DFT results

Crystal; Space group; System; experimental value; Method; Remark; Computed band gap [eV]
zinc germanium nitride; R-3m, No. 166; +1% biaxial strain in the (10-10) plane; unstrained ZnGeN2 (Pna21): band gap 3.2 eV (powder, diffuse reflectance at room temperature); hybrid DFT (HSE06); -; 1.90
In2TeS4; C2/m, No. 12; -; -; rVV10; -; 0.63
SrPbSn2O6; R3, No. 146; -; -; hybrid DFT (HSE06); -; 3.66
ordered Mg0.25Cd0.75S0.75Se0.25; P3m1, No. 156; -; -; AM05; -; 1.09
ThCr2Si2-type BaRu2As2; -; -; band gap 0 eV (a metal, no gap); HISS; -; 0.00
2H-ScCuO2; P63/mmc; -; ScCuO2 (phase not stated): optical gap 3.3 eV; HSEsol; -; 3.64
NaLi2MoF6; R-3, No. 148; +3% uniaxial strain along [0001], other dimensions held; -; LC-ωPBE; -; 10.55
ordered Cd0.25Zn0.75S0.75Te0.25; Cm, No. 8; +3% uniaxial strain along [100]; -; revPBE0; -; 1.78
Zr4Ag; I4/mmm, No. 139; -; -; hybrid DFT (HSE06); -; 0.00
HfNb2WN4; Pmm2; -; -; hybrid DFT (HSE06); -; 0.00
SrCaMn4Ge4; Cmmm; -; -; hybrid DFT (HSE06); -; 0.00
InSbSe3; P2_1/m, No. 11; -; InSbSe3 (α, orthorhombic): band gap 1.1 eV; HSEsol; -; 0.31
Sc2AlN3; I4/mmm, No. 139; +1% biaxial strain in the (001) plane; -; TM; -; 0.33
ordered Mg0.5Cd0.5Te; R3m, No. 160; -; -; revM06; -; 3.64
Li3Tl2Br5; C2/m, No. 12; -; -; DFT (r2SCAN); -; 3.56
Ta3Mo3Al2C4; P3m1, No. 156; -; -; WC; -; 0.00
cubic gallium phosphide; -; -; band gap 2.26 eV (zinc blende, indirect); DFT (LDA); -; 1.45
Sc2Ag3; I4/mmm, No. 139; -; -; hybrid DFT (HSE06); -; 0.00
YCuS2; P3m1, No. 156; -; -; DFT (LDA); -; 1.09
Pb4STe3; R-3m; -; -; SCAN; -; 0.77
AgCuZnSiTe4; I-4; -; -; hybrid DFT (HSE06); -; 0.95
platinum disulfide; Fd-3m, No. 227; -; PtS2 (P-3m1): band gap 0.95 eV (layer-type structure); hybrid DFT (HSE06); -; 2.12
V5Al; P4/mmm, No. 123; -; -; hybrid DFT (HSE06); -; 0.00
Sn4Se3Te; Cmmm; -; -; r2SCAN+SOC; -; 0.00
MnFePd; I4mm, No. 107; -; -; optB88-vdW; not the ground state; 0.00
Co2Al3Si; Pn-3m; -; -; GAM; -; 0.00
θ-manganese mononitride; I4/mmm, No. 139; +1.5% uniaxial strain along [110]; -; DFT (PBEsol); -; 0.00
wurtzite-derived Zn2PN3; -; -1% uniaxial strain along [100]; Zn2PN3 (Cmc21): optical gap 3.7 eV (at an unstated temperature, by diffuse reflectance spectroscopy, on a powder); hybrid DFT (HSE06); -; 4.18
LaCu2Zn2; Fmmm, No. 69; -; -; DFT (PBEsol); -; 0.00
SrRuRhP2; I-4m2, No. 119; -; -; r2SCAN-L; -; 0.00
Nb2Ni; I4/mcm, No. 140; +1.6% biaxial strain in the (100) plane; -; DFT (LDA); -; 0.00
YScGa2N4; C2/m, No. 12; -; -; hybrid DFT (HSE06); -; 2.67